DFT results

## CsSrBiBr6 (P312)
DFT-r2SCAN results
V/N: 45.2 Å³ per atom

## As₂SiO₅ (Cmc2₁)
DFT-PBEsol results
enthalpy of formation: -1.76 eV per atom

## α-AgGaO₂ (R3̄m), +1.5% strain applied along the [11̄00] axis
DFT-r2SCAN results
V/N: 12.1 Å³ per atom
observed: unstrained AgGaO2 (Pna21): volume 13.59 Å³/atom (293 K, diffraction)

## LaHTe2 (P21/m)
DFT-HSE06 results
computed Eg^dir: 2.011 eV

## Ta₂V₃CN₄ (P3m1)
DFT-HSE06 results
near-Fermi-level density of states (DOS, window half-width ≈ 0.2 eV): 0.245 states/eV per atom

## Sn4SSeTe2 (Pmm2)
PET-MAD-S 1.6 (machine-learned potential) results
V/N: 29.8 Å³ per atom

## FrRbSeS₃ (Cm)
DFT-HSE06 results
computed band gap: 0.00 eV

## Au₂PdZn (P4/mmm)
MACE-MPA-0 (machine-learned potential) results
c44: 58.84 GPa
Poisson's ratio (Hill): 0.411
polycrystalline P-wave velocity: 3.334 km/s
speed of sound (shear waves, polycrystal): 1.293 km/s
θD from elastic constants: 172.0 K